Computed values

Compound  Space group  System  Functional  Remark  Theoretical band gap [eV]  experiment
galena (lead sulfide)  -  +1% biaxial strain in the (001) plane, other dimensions held  GW (G0W0 from PBE)  -  0.9  unstrained PbS (Fm-3m): band gap 0.41 eV (bulk)
Ta2WMo2C5  P3m1  +3% biaxial strain in the (0001) plane, other dimensions held  PBE  -  0.0  -
cubic germanium selenide  -  -  HSE06  -  0.2  GeSe (orthorhombic, Pnma): band gap 1.1 eV (indirect)
ZrHfO4  P-4m2  +2% biaxial strain in the (001) plane, other dimensions held  GLLB-SC  -  7.0  -
delafossite-type copper tantalum nitride  -  -3% uniaxial strain along [1-100]  PBE  -  0.3  unstrained CuTaN2 (delafossite, R-3m): band gap 1.5 eV (powder, diffuse reflectance)
Li2N2S3O3  C2  +1% uniaxial strain along [100]  PBE+D3  -  0.4  -
Li2HfWSe6  R3  -  optB86b-vdW  -  0.3  -
Sn3S2Te3Se  -  sheet  LDA  -  0.1  -
Ga4TeSeS2  P3m1  -  revPBE+D3(BJ)  doubtful: the gap is so narrow that the bands may be crossed or inverted  0.1  -
silver arsenide  Pmm2  -2% biaxial strain in the (001) plane  optB86b-vdW  -  0.0  -
ordered HgS0.5Se0.5  R-3m  -  MS2  -  0.0  -
WMoCuAl5  P4/mmm  +2.25% shear strain between [110] and [001]  PBEsol  -  0.0  -
rock-salt RbH  Fm-3m  -  HSE06  -  3.9  optical gap 4.91 eV (at an unstated temperature, by optical transmission)
In2CTe  R3m  -0.75% uniaxial strain along [0001]  PBE  -  0.0  -
ordered In0.75Ga0.25N  Pm  +2% uniaxial strain along [010]  r²SCAN  -  0.4  -
Li2YBiS4  C2/m  -  PBEsol  -  1.9  -
Hf2ZrS3Se3  -  sheet  PBEsol  -  0.6  -
Ga3SbTe6  -  sheet  HSE06  -  0.6  -
rock salt scandium arsenide  -  +1% biaxial strain in the (001) plane  PBE  -  0.0  unstrained ScAs (Fm-3m): band gap 0 eV (metallic, no gap)
CaAl2HfO6  R32  -  PBE  -  4.0  -
Zr2Al3C4  P63/mmc  +2% uniaxial strain along [11-20], other dimensions held  PBE  -  0.0  -
1T-palladium ditelluride  -  -1% biaxial strain in the (0001) plane  PBE  -  0.0  unstrained PdTe2 (P-3m1): band gap 0 eV (a metal, no gap)
GeSi2O6  C222  at 12 GPa  r²SCAN  -  5.1  -
ordered In0.5Al0.5N  P3m1  -  B3LYP  -  2.6  In0.5Al0.5N (alloy, wurtzite, P63mc): optical gap 2.56 eV (film, sputtered on sapphire, degenerate n-type 10^20-10^21 cm-3, Burstein-Moss shifted)
RuNiAl4  R-3m  +3% biaxial strain in the (10-10) plane  AM05  -  0.0  -
WMoS2Te2  P3m1  -  HSE06  -  0.6  -
SnMgSTe  R3m  -  TASK  -  0.8  -
silver cobalt oxide  R-3m  +1.5% uniaxial strain along [0001], other dimensions held  HSE06  doubtful: the step to a band edge, which was taken from another method's bands, may not hold here  2.7  -
Li2NbBiO6  R3  +1.2% biaxial strain in the (0001) plane  PBE  -  1.4  -
VReS2Te2  P-6m2  on the lattice of MoReS2Te2  rev-vdW-DF2  -  0.0  -
ordered Ga0.5Al0.5Sb  P3m1  -  HSE06@PBE  -  0.8  -
SnSi2GeO8  C2  -  rSCAN  -  4.1  -